Simulation summary

Compound, Space group, System, measured, Method, Remark, Mean atomic volume [A^3/atom]
MgCuO₂, P4/mmm, -, -, PBE+D3(BJ), -, 10
PtPdSe₄, P2₁/c, -1% biaxial strain in the (001) plane, -, optB88-vdW, -, 23
ZnSnSeTe, R3m, -, -, SevenNet-l3i5 (machine-learned potential), doubtful: it relaxed to a cell whose proportions differ from the given one's by over 8%, 29
Hg₂Ge, Fm-3m, -, -, PET-MAD-S 1.6 (machine-learned potential), -, 25
Sb₄Bi₃Br₃, C2/m, at 1 GPa, -, DFT-PBE, -, 33
HgCd3S4, P3m1, -, -, SevenNet-0 (machine-learned potential), -, 26
fluorite-type silicon(IV) oxide, -, -, SiO2 (P3221): volume 12.56 Å³/atom (diffraction), DFT (LDA), -, 8
AgCuAs₂Se₂, Pmn2₁, -, -, DFT-PBE, -, 24
Sn₂GeSeTe₂, P3m1, -, -, SevenNet-0 (machine-learned potential), -, 30
1H-CaAlSi, P-6m2, -, -, MACE-MPA-0 (machine-learned potential), -, 22
Ti₂Pd₃, Cmcm, -, volume 15.33 Å³/atom (diffraction), DFT-r2SCAN, -, 15
Ag₃CuIn₂Sn₂, Pm, -, -, PET-OMat-S (machine-learned potential), -, 22
carbon dioxide (CO₂), C2/c, -, "CO2 (Pa-3): volume 14.82 Å³/atom (150 K, diffraction)", DFT (LDA), -, 7
SrPtAs, P63/mmc, -1.2% uniaxial strain along [1-100], -, PET-OMat-S (machine-learned potential), -, 24
CaGa₅, P-6m2, -, -, DFT (LDA), -, 20
Sc₃Al₂N₅, C2/m, -, -, DFT-PBEsol, -, 10
MgSnSeTe, P4/mmm, -1.5% uniaxial strain along [110], -, DFT (LDA), -, 26
Cd₃TeS₂, Cmc2₁, +1.2% uniaxial strain along [100], -, DFT-r2SCAN, -, 28
C15 CeMg2, Fd-3m, -, -, MACE-MPA-0 (machine-learned potential), -, 27
Fe₇P₆As, Cmc2₁, -, -, DFT-PBE, -, 12
PbCNi₃, Pm-3m, -, -, DFT-PBE, -, 12
MgCdIn₄S₈, F-43m, -, -, DFT (LDA), -, 22
Mo6Cu7, R-3m, -, -, EAM (force field), -, 14
Ni₇AuIn₄, P-6m2, at 8 GPa, -, SevenNet-l3i5 (machine-learned potential), -, 14